Computed values

Crystal  Space group  System  Method  Volume [Å³/atom]  lab value
MoAs₂  #36  P = 12 GPa  rMS-RPBEl  15.8  MoAs2 (C2) at ambient pressure: volume 16.77 Å³/atom (diffraction)